Calculated properties

Q: What does QSGW give for lithium niobite (LiNbO2)?
A: The E_g^dir (QSGW) is 2.72 eV.

Q: What does QSGW give for the cesium potassium zinc oxide Cs2K4Zn2O5 in No. 12?
A: The E_g^dir (QSGW) is 5.55 eV.

Task: estimate the QSGW result for SnTa2O6 in Pnma.
Answer: E_g^dir (QSGW) 4.40 eV

Q: What does QSGW give for Ag2HgGeTe2Se2 in No. 5?
A: The E_g^dir (QSGW) is 0.80 eV.

In experiments on In0.75Ga0.25As (alloy, F-43m), the band gap is 0.57 eV (12 K, band-to-band photoluminescence peak).
Task: estimate the QSGW result for luzonite-type In3GaAs4 in No. 215.
Answer: E_g^dir (QSGW) 0.72 eV

Measurements on Ga(IO3)3 (P63) find an optical gap of 3.94 eV (at an unstated temperature, by optical measurement).
Q: What does QSGW give for Ga(IO3)3 in P63?
A: The E_g^dir (QSGW) is 7.03 eV.

Experimentally, Bi2Se3 (tetradymite, R-3m) has a band gap of 0.27 eV (298 K).
Task: estimate the QSGW result for bismuth selenide in No. 12.
Answer: E_g^dir (QSGW) 1.15 eV

When TiS3 (P21/m) is measured, the band gap is 1.3 eV.
Q: What does QSGW give for titanium trisulfide in No. 11?
A: The E_g^dir (QSGW) is 1.25 eV.

Q: What does QSGW give for CdSiN2 in No. 33?
A: The E_g^dir (QSGW) is 4.36 eV.

Task: estimate the QSGW result for BiAsTeSe2 in No. 160.
Answer: E_g^dir (QSGW) 0.57 eV